First-principles data

formula & symmetry & system & theory & remark & result & experiment \\
\hline
Hf$_{4}$N & Pm-3m & - & MS-PBEl & - & DOS within ~0.2 eV of E$_{F}$ 0.847 states/eV per atom & - \\
BaNiBr$_{6}$ & R-3m & - & PET-OMAD-S (machine-learned potential) & - & G$_{VRH}$ 11.09 GPa; E$_{Hill}$ 29.06 GPa; stiffness matrix element C11 31.16 GPa; stiffness matrix element C12 17.34 GPa; stiffness matrix element C13 20.84 GPa; stiffness matrix element C33 64.65 GPa & - \\
SnS & I4/m & - & RS-DDH & - & computed band gap 1.16 eV & SnS (orthorhombic distorted rocksalt): band gap 1.1 eV \\
ScLaPt$_{2}$Al$_{2}$ & P-3m1 & 4 GPa & MACE-MPA-0 (machine-learned potential) & - & cell volume per atom 19.7 A^3/atom & - \\
WRu$_{4}$Al$_{3}$ & Pmmm & - & SevenNet-0 (machine-learned potential) & - & G$_{VRH}$ 56.64 GPa; E$_{Hill}$ 157.7 GPa; polycrystalline Poisson's ratio ν (Hill average) 0.392; longitudinal sound velocity v$_{l}$ (polycrystalline) 5.680 km/s; isotropic aggregate V$_{S}$ 2.392 km/s; Debye temperature from elastic constants 333.9 K & - \\
HgZnPb$_{2}$As$_{4}$ & I-4 & - & PET-OMat-S (machine-learned potential) & - & min. optical phonon freq. at Γ (imag. as negative) 33.38 cm^-1 & - \\
GaB$_{4}$As$_{3}$PSb & P1 & under uniaxial strain of -2.4% in the [100] direction, other dimensions fixed & SG4 & - & E$_{strained}$ − E$_{unstrained}$ 6.335 meV/atom; σ$_{uniaxial}$ (tensile > 0) -5.502 GPa & - \\
In$_{4}$SnSb & P4mm & - & vdW-DF & - & DOS within ~0.2 eV of E$_{F}$ 0.569 states/eV per atom & - \\
IrPdCuGa & F-43m & - & rSCAN & - & formation energy -0.35 eV per atom & - \\
YCuIn & P-62m & - & PET-MAD-S 1.6 (machine-learned potential) & - & cell volume per atom 21.0 A^3/atom & - \\
Na2BaP2 & I4/mmm & - & DFT-r2SCAN & - & harmonic average of the effective mass of holes over crystal directions 0.509 mₑ & - \\
Mo$_{3}$Rh$_{2}$Cu$_{3}$ & Amm2 & - & r2SCAN-L & - & DOS within ~0.2 eV of E$_{F}$ 1.063 states/eV per atom & - \\
PbSiS4 & I-4 & - & DSH & - & computed lowest direct bandgap 2.463 eV & - \\
Ti$_{3}$AlN$_{2}$ MAX phase & - & - & SevenNet-l3i5 (machine-learned potential) & - & G$_{VRH}$ 97.66 GPa; E$_{Hill}$ 250.9 GPa; stiffness matrix element C11 334.5 GPa; stiffness matrix element C12 139.5 GPa; stiffness matrix element C13 112.9 GPa; stiffness matrix element C33 346.4 GPa & - \\
GaScAl$_{3}$N$_{5}$ & P1 & - & PET-MAD-S 1.6 (machine-learned potential) & - & incompressibility 186 GPa & - \\
Zn5S3Te2 & I-4m2 & - & PET-MAD-S 1.6 (machine-learned potential) & - & G$_{VRH}$ 30.12 GPa; E$_{Hill}$ 77.78 GPa; stiffness matrix element C11 111.7 GPa; stiffness matrix element C12 27.98 GPa; stiffness matrix element C13 49.21 GPa; stiffness matrix element C33 83.22 GPa & - \\
NbV$_{2}$Au$_{3}$ & P4/mmm & - & DFT-r2SCAN & - & electrical resistivity at 300 K 24.1 μΩ-cm & - \\
KInS2 & P3m1 & - & PET-OMat-S (machine-learned potential) & doubtful: the cell is unstable against strain in DFT & stiffness matrix element C11 61.17 GPa; stiffness matrix element C12 31.00 GPa; stiffness matrix element C13 19.97 GPa; stiffness matrix element C33 87.99 GPa; stiffness matrix element C44 -16.91 GPa & - \\
In$_{4}$N$_{3}$Sb & P3m1 & - & DFT (LDA) & - & DOS within ~0.2 eV of E$_{F}$ 0.194 states/eV per atom & - \\
4H-SnS$_{2}$ & - & +4.5% isotropic strain within the (0001) plane & evGW0@r2SCAN & - & computed lowest direct bandgap 1.898 eV & unstrained SnS2 (P-3m1): smallest direct gap 2.88 eV (optical measurement) \\
BeTe & P42/mnm & -2% uniaxial strain along [110] & r2SCAN+D4 & - & static relative permittivity 7.9 & - \\
Mo$_{2}$RhNi & Pmmm & - & DFT-r2SCAN & without LO-TO splitting & top zone-centre optical mode 243 cm^-1 & - \\
TlPO4 & I-4 & - & SG4 & - & min. optical phonon freq. at Γ (imag. as negative) 94.37 cm^-1 & - \\
ScRuGa & P-62m & - & PET-OMat-S (machine-learned potential) & - & min. optical phonon freq. at Γ (imag. as negative) 90.71 cm^-1 & - \\
gamma-WO$_{3}$ & - & +1% axial strain in the [010] direction & DFT-PBEsol & - & b-axis length 7.585 Å; ρ$_{calc}$ 7.047 g/cm^3; average nearest-neighbor distance ⟨d$_{NN}$⟩ 1.799 Å & WO3 (monoclinic P21/n, P21/c): b = 7.56 Å (300 K, on the paper's own axes); unstrained WO3 (monoclinic, P21/c): density 7.2 g/cm³ \\
RuAgO3 & Pmmm & - & DFT-r2SCAN & - & DOS within ~0.2 eV of E$_{F}$ 0.503 states/eV per atom & - \\
Ge$_{2}$SSe$_{3}$ & C2 & - & DFT (LDA) & - & min. optical phonon freq. at Γ (imag. as negative) 48.24 cm^-1 & - \\
H$_{4}$CuO$_{2}$Br$_{2}$ & C2/m & - & SevenNet-0 (machine-learned potential) & not the ground state & min. optical phonon freq. at Γ (imag. as negative) -117.0 cm^-1 & - \\
CdHg$_{3}$ZnSe$_{5}$ & Imm2 & 2 GPa & SOGGA11 & - & min. optical phonon freq. at Γ (imag. as negative) 25.41 cm^-1 & - \\
CdMnP & P4/nmm & - & DFT-r2SCAN & - & ρ$_{calc}$ 6.276 g/cm^3; average nearest-neighbor distance ⟨d$_{NN}$⟩ 2.536 Å; length of lattice vector a 4.158 Å; c 6.071 Å; avg. NN distance at the Cd site (9 neighbors) 2.934 Å & - \\
LaLuCu$_{2}$O$_{2}$S$_{2}$ & P4mm & - & DFT-HSE06 & - & computed lowest direct bandgap 2.378 eV & - \\
Ta$_{2}$Tl & I4/mmm & - & MACE-MPA-0 (machine-learned potential) & - & formation energy 0.38 eV per atom & - \\